We ran r2SCAN+D3(BJ) on a nanosheet of ZrSe₂ (space group P6₃mc, no. 186) (2 ML) (remark: doubtful) and found that its VBM depth below vacuum is 5.98 eV. Measurements on ZrSe2 (P-3m1) find an ionisation energy of 6.12 eV (single crystal, (001) face, photoemission).

We ran DFT-PBEsol on CaZrAs2O8 (space group C2/m) and found that its ΔE_f is -2.22 eV per atom.

We ran DFT-r2SCAN on a neutral O vacancy defect (site 5 of 6) in Bi₄V₂O₁₁ (space group P-1, no. 2) (supercell size: 34 atoms, reference: pure elements) and found that its E_form is 3.72 eV.

We ran DFT-PBEsol on the neutral Te self-interstitial in HgZn₂Te₃ (space group Pm, no. 6) (supercell size: 24 atoms, reference: pure elements) and found that its E_form is 2.17 eV.

We ran r2SCAN+SOC on Bi substituting for Ge (site 2 of 3) in BaSrGe3 (space group C2/c) (1 in 18) (remark: doubtful: it includes the strain energy of another functional's geometry) and found that its substitution energy is -0.09 eV.

We ran DFT-r2SCAN on a neutral Mg antisite on the Y site in Mg₄YPt₂ (space group P4₂/mnm, no. 136) (28 atoms/cell) and found that its max. displacement of host atoms is 0.292 Å.

We ran DFT-PBEsol on Cu3In (space group I4/mmm) and found that its ΔE_f is 0.02 eV per atom.

When Hg substituting for Ga in D03 Fe3Ga (space group Fm-3m) (1 in 8) is calculated with PBEsol+DMFT, the largest long-lived d-shell local moment in the paramagnetic state is 2.381 Bohr magnetons and the largest instantaneous d-shell magnetic moment is 2.649 Bohr magnetons.

When SnGe₃Se₃Te (space group R3m, no. 160) is calculated with SevenNet-l3i5 (machine-learned potential), the frequency of the lowest Γ-point optical mode (negative values denote imaginary frequencies) is 33.34 cm^-1.

When the (010) surface of VCr5 (space group Cmmm) (6.0 Å film) is calculated with rev-vdW-DF2 (remark: doubtful: it includes the strain energy of another functional's geometry), the surface formation energy is 3.65 J m⁻².

When a (001) film of SrMgZn (about 8 Å thick (on the ordered crystal's own axes)) is calculated with vdW-DF-cx, the calculated electronic band gap is 0.00 eV.

We ran r2SCAN+SOC on Mg₂Cd₃S₃Se₂(100) surface (space group Imm2, no. 44) (t_film = 8.3 Å) (remark: doubtful: it includes the strain energy of another functional's geometry) and found that its surface formation energy is 0.49 J m⁻².